With DFT (PBEsol), we obtain for TaRhAu (#107) a volume of 16.0 Å³ per atom. With MACE-MPA-0 (machine-learned potential), we obtain for TaTiSi2 (#11) (4:4 superlattice) a volume of 14.9 Å³ per atom. Calculations on RhBiS (#198) with hybrid DFT (HSE06) yield a volume of 19.2 Å³ per atom. Calculations on SnSeS (P3m1) (4 + 4 superlattice) with rev-vdW-DF2 yield a volume of 24.7 Å³ per atom. Calculations on InSeH (#6) with rev-vdW-DF2 yield a volume of 25.3 Å³ per atom. Calculations on Rb2AgP (#63) with DFT (r2SCAN) yield a volume of 31.3 Å³ per atom. With MACE-MPA-0 (machine-learned potential), we obtain for ordered Ba0.5Sr0.5CuSi2 (#12) (2:2 superlattice) a volume of 20.4 Å³ per atom. With hybrid DFT (HSE06), we obtain for Cs2PdBi2 (Cmcm) a volume of 42.4 Å³ per atom. Calculations on ordered In0.5Ga0.5P (#65) (3:3 superlattice) with DFT (PBEsol) yield a volume of 23.8 Å³ per atom. With hybrid DFT (HSE06), we obtain for ordered LiAuSe0.5S0.5 (#12) (2:2 superlattice) a volume of 24.0 Å³ per atom. With PET-OMat-S (machine-learned potential), we obtain for Hf2ZrTaW4Si4 (#39) (2:2 superlattice) a volume of 16.1 Å³ per atom. Calculations on Zr2B (#166) with MACE-MPA-0 (machine-learned potential) yield a volume of 17.1 Å³ per atom. With EAM (force field), we obtain for TaTi (#164) (4:4 superlattice) a volume of 17.8 Å³ per atom. With optPBE-vdW, we obtain for ScInTe2 (#164) (1:1 superlattice) a volume of 32.3 Å³ per atom. With MACE-MPA-0 (machine-learned potential), we obtain for CeCoSiH (#129) a volume of 14.2 Å³ per atom. With DFT (r2SCAN), we obtain for TiNiGe (#62) a volume of 13.7 Å³ per atom. Calculations on Nb2V2Pt (#13) (2:2 superlattice) with DFT (r2SCAN) yield a volume of 15.5 Å³ per atom. With hybrid DFT (HSE06), we obtain for V10PtRh (#47) (1:1 superlattice) a volume of 13.1 Å³ per atom. Calculations on K4Ge4As2SbP (Cm) with SevenNet-l3i5 (machine-learned potential) yield a volume of 29.2 Å³ per atom. Calculations on tetragonal BaTiO3 (P4mm) with DFT (r2SCAN) yield a volume of 12.9 Å³ per atom. As measured, BaTiO3 (P4mm) has a volume of 12.81 Å³/atom (298 K, diffraction). Calculations on BeHgSi2As4 (#82) with DFT (r2SCAN) yield a volume of 21.4 Å³ per atom. With SevenNet-0 (machine-learned potential), we obtain for ScNbO4 (P21212) a volume of 12.1 Å³ per atom. Calculations on Ti4Sn2CP (#164) (1:1 superlattice) with DFT (PBEsol) yield a volume of 15.9 Å³ per atom. With MACE-MPA-0 (machine-learned potential), we obtain for TiMnCoGa (#216) a volume of 12.7 Å³ per atom. With DFT (r2SCAN), we obtain for ZrMnCoPb (#216) (remark: not the ground state; doubtful: the cells may be in different spin or electronic states, so their differences needn't come from the stated change) a volume of 17.3 Å³ per atom. Calculations on Ir3SiGe (P2/m) (1 + 1 superlattice) with DFT (PBEsol) yield a volume of 14.6 Å³ per atom. Calculations on TaMoC2 (P-6m2) (3 + 3 superlattice) with DFT (r2SCAN) yield a volume of 10.9 Å³ per atom. Calculations on SnPbTe2 (P-6m2) (4 + 4 superlattice) with DFT (PBEsol) yield a volume of 32.8 Å³ per atom. Calculations on Sc4AuCuAgCd (#166) (2:2 superlattice) with optPBE-vdW yield a volume of 20.0 Å³ per atom. With PET-OMAD-S (machine-learned potential), we obtain for Sr2Ag4ZnGe3 (#115) a volume of 20.9 Å³ per atom. With DFT (PBEsol), we obtain for V2Cr2GaSnC2 (#156) (1:1 superlattice) a volume of 12.0 Å³ per atom. With DFT (PBEsol), we obtain for ordered Sr0.5Ca0.5NbO3 (#123) (2:2 superlattice) a volume of 12.8 Å³ per atom.